SevenNet-l3i5 (machine-learned potential) gives orthorhombic Ni4Pt4Mn3 (space group Immm, #71) (-1.5% (001) biaxial strain) (remark: not the ground state; doubtful: it relaxed to a cell whose proportions differ from the given one's by over 8%) an atomic volume of 13.2 A^3/atom.

PBEsol predicts that rhombohedral ordered GaAs0.4Sb0.6 (space group R3m, #160) has an atomic volume of 26.2 A^3/atom.

r2SCAN gives Pb3ZnSTe3 (space group R3m) an atomic volume of 36.6 A^3/atom.

LDA gives Ru2FeAl (space group Fm-3m) (spins parallel) an atomic volume of 12.5 A^3/atom.

MACE-MPA-0 (machine-learned potential) predicts that orthorhombic Al3Rh5 (space group Cmmm, #65) (+0.5% (001) biaxial strain) has an atomic volume of 13.9 A^3/atom.

PBEsol predicts that cubic SnTl2Cl6 (space group Fm-3m, #225) (-1.5% (001) biaxial strain) has an atomic volume of 26.3 A^3/atom. Measurements on unstrained SnTl2Cl6 (Fm-3m) find a volume of 27.53 Å³/atom (diffraction).

r2SCAN gives AgSc4AlSe8 (space group P-42m) (-2.4% uniaxial strain along [100]) an atomic volume of 28.9 A^3/atom.

MACE-MPA-0 (machine-learned potential) predicts that orthorhombic Sn4CoRuCa2 (space group Amm2, #38) (+0.5% (001) biaxial strain) has an atomic volume of 22.0 A^3/atom.

PET-OMat-S (machine-learned potential) predicts that orthorhombic Co2Ru2NbZr (space group Imm2, #44) has an atomic volume of 14.7 A^3/atom.

r2SCAN gives FeNbF6 (space group Fm-3m) an atomic volume of 16.0 A^3/atom. When FeNbF6 (R-3) is measured, the volume is 14.85 Å³/atom (diffraction).

PBEsol predicts that tetragonal ZrBaN2 (space group P4/nmm, #129) (-1.5% strain applied along the [001] axis) has an atomic volume of 17.7 A^3/atom.

rev-vdW-DF2 predicts that TiZrV2Se8 (space group P2/m) (at 1 GPa) has an atomic volume of 20.9 A^3/atom.

PBEsol+D3(BJ)-ATM predicts that gamma-CuTi (space group P4/nmm, #129) has an atomic volume of 13.3 A^3/atom. In experiments on it, the volume is 14.22 Å³/atom (diffraction).

r2SCAN predicts that tetragonal CuAg (space group P4/mmm, #123) (+1% strain applied along the [100] axis) has an atomic volume of 14.5 A^3/atom.

MACE-MPA-0 (machine-learned potential) predicts that V6CrGe (space group Pm-3) (+1.2% uniaxial strain along [001]) has an atomic volume of 13.0 A^3/atom.

r2SCAN+D3(BJ) gives monoclinic C12H6Se6 (space group C2/c, #15) an atomic volume of 15.1 A^3/atom. In experiments on it, the volume is 16.01 Å³/atom (295 K, diffraction).